Calculated properties

InAlPAs (space group Pmm2, orthorhombic), neutral As antisite on the In site (As_In), 32-atom cell by HSE06@PBE -> theoretical widest gap near the Fermi level 0.738 eV, theoretical gap between filled and empty levels 0.738 eV
HfZrNb₂O₈ (space group Pm, monoclinic), neutral missing O atom (v_O) (next to 3 Nb and 1 Zr), 24-atom cell by PBEsol -> mean outward shift of the defect site's first shell of neighbours -0.094 Å, largest shift of a host atom 0.171 Å
TaSn₂S₅Se (space group P3m1, trigonal), Br incorporated on the S sublattice (Br_S) (site 4 of 5), 1 in 20 by SevenNet-l3i5 (machine-learned potential) (remark: doubtful: it includes the strain energy of another functional's geometry) -> substitution energy -0.3 eV
Ga₃V₃N₈ (space group Pm, monoclinic), neutral H interstitial defect (Hᵢ), 28-atom cell by revTPSS -> net spin moment of the cell 1 μB, largest spin moment on one atom 0.509 μB
rocksalt LiF, neutral F self-interstitial (Fᵢ), 32-atom cell by HSE06@PBE -> theoretical widest gap near the Fermi level 7.372 eV, theoretical gap between filled and empty levels 3.820 eV, net spin moment of the cell 1 μB, largest spin moment on one atom 0.351 μB [experiment: undoped LiF (Fm-3m): optical gap 12.6 eV (lowest exciton)]
Sn₃SSe₅ (space group Cm, monoclinic), 2D sheet, 2 layers by r²SCAN+D3(BJ) -> theoretical band gap 1.0 eV [experiment: bulk Sn3SSe5 (alloy, P-3m1): optical gap 1.41 eV (300 K, piezoreflectance)]
MnP-type PtSi, (010) surface, 9.1 Å film by PBEsol -> density of states within about 0.2 eV of the Fermi level 0.372 states/eV per atom
PdSn₄ (space group Ccce, orthorhombic), (110) surface, 8.4 Å film by r²SCAN -> density of states within about 0.2 eV of the Fermi level 0.390 states/eV per atom
CoSe (space group P4/nmm, tetragonal) by LDA (remark: doubtful: the average over energy may be far from the value at the Fermi level itself, and can even change the other way) -> density of states within about 0.2 eV of the Fermi level 1.127 states/eV per atom
KNaH2S2 (space group Pm) by r²SCAN -> mean electron effective mass 0.39 electron masses
NbMoCr2N2 (space group P4mm), (110) surface, 4.2 Å film by PBEsol (remark: doubtful) -> work function 4.1 eV
MgHfTa₂O₈ (space group P2, monoclinic), neutral H interstitial defect (Hᵢ), 24-atom cell by PBEsol (remark: doubtful) -> net spin moment of the cell 0.000 μB, largest spin moment on one atom 0.000 μB
In3Se2S (space group Cm) by PBEsol+D3 -> mean electron effective mass 0.07 electron masses
HfTiNbVO₈ (space group Cm, monoclinic) by PBE+rVV10L (remark: doubtful: it includes the strain energy of another functional's geometry) -> formation energy -2.9 eV per atom
hexagonal close-packed Ru, (101̄0) surface, 14.1 Å film by PBE -> work function 4.8 eV [experiment: work function 4.6 eV (single crystal, (10-10) face, recommended from several methods)]
CaSn₃S₄ (space group Pm3̄m, cubic) by PBEsol -> bulk modulus 62 GPa